DFT results

- Ca2 F6 Sr1 [I4/mmm], -2% biaxial strain in the (001) plane: PBE orientationally averaged effective hole mass (harmonic average) 2.134 m_0, strain energy 5.920 meV per atom, mean in-plane stress (negative in compression) -3.263 GPa
- tantalum pentoxide [Pmm2], at 20 GPa: LDA volume per atom 11.2 A^3/atom; vs measured: Ta2O5 (Pmmm) at ambient pressure: volume 12.73 Å³/atom (diffraction)
- InGaP2 [P3m1], -2.25% biaxial strain in the (10-10) plane: GFN1-xTB (tight binding) volume per atom 23.5 A^3/atom
- Ge3 Si1 Sn2 [Cm]: PBEsol density of states within about 0.4 eV of the Fermi energy 0.127 states/eV per atom
- Bi1 Fe2 La1 O6 [R32], no spin: LAK calculated energy band gap 0.00 eV; vs measured: Bi1 Fe2 La1 O6 (orthorhombic perovskite, Pnma): band gap 2.17 eV (ceramic, UV-Vis-NIR diffuse reflectance)
- NiBi [Fm-3m]: r2SCAN volume per atom 19.8 A^3/atom
- ordered Mg<sub>0.5</sub>Zn<sub>0.5</sub>O [P3m1]: WC (remark: doubtful: it includes the strain energy of another functional's geometry) E<sub>form</sub> -2.06 eV/atom
- Ca1 F6 K2 Zn1 [P4/mmm]: PET-MAD-S 1.6 (machine-learned potential) Voigt–Reuss–Hill shear modulus 28.41 GPa, VRH Young's modulus 73.99 GPa, elastic tensor component C<sub>11</sub> 123.5 GPa, elastic tensor component C<sub>12</sub> 28.08 GPa, elastic tensor component C<sub>13</sub> 31.45 GPa, elastic tensor component C<sub>33</sub> 133.0 GPa